When ScGa2AlN4 (P2/m) is calculated with AM05, the effective mass of electrons is 0.29 m_0.
We ran HSE06+BSE on zinc blende magnesium selenide (F-43m) and found that its real part of the complex refractive index at 589 nm with excitonic effects is 2.452. In the lab, MgSe (halite type, Fm-3m) shows a refractive index of 2.48 (at 589 nm).
When CaHOAt (C2/m) is calculated with DFT (PBEsol), the hole effective mass (harmonic mean over directions) is 0.662 m_0, the GH is 9.64 GPa, the E_VRH is 25.89 GPa, the Poisson's ratio (Voigt–Reuss–Hill average) is 0.343, the vL (polycrystal) is 2.798 km s⁻¹ and the polycrystalline shear wave velocity is 1.367 km s⁻¹.
We ran HISS on In5P2As3 (I-4m2) and found that its computed band gap is 1.2 eV. Measurements on In5P2As3 (alloy, F-43m) find a band gap of 0.79 eV (film, 77 K, photoluminescence).
When HfS (P63mc) is calculated with DFT (r2SCAN), the relative energy E_rel (reference: P-6m2 structure) is 541.6 meV per atom.
When TiRu2RhAl2 (P4mm) is calculated with DFT (r2SCAN), the computed band gap is 0.0 eV.
We ran DFT (PBEsol) on Pb6STe5 (P-3m1) and found that its Debye temperature from elastic constants is 189.9 K.
We ran mBEEF on Cu3Au-type Ni3Sn and found that its density of states N(E) averaged over approximately EF ± 0.2 eV is 0.659 states/eV per atom and its mean magnitude of the group velocity on the Fermi surface is 1.498 10⁵ m/s.
We ran BEEF-vdW on MgNbVO2F8 (Cm) (+3.6% strain along the [100] axis, no transverse cell relaxation) and found that its computed band gap is 2.6 eV.
When Co2AlSi2 (P-3m1) (-0.75% equibiaxial strain in (10-10)) is calculated with DFT (PBEsol), the density of states N(E) averaged over approximately EF ± 0.2 eV is 0.292 states/eV per atom, the strain energy is 1.839 meV per atom and the mean in-plane stress σ∥ (positive = tensile) is -3.304 GPa.
We ran hybrid DFT (HSE06) on Mo6As5P (P-62m) and found that its mean atomic volume is 15 Å³/atom.
When Ta2NbRh9 (P-3m1) is calculated with DFT (r2SCAN), the enthalpy of formation is -0.6 eV per atom.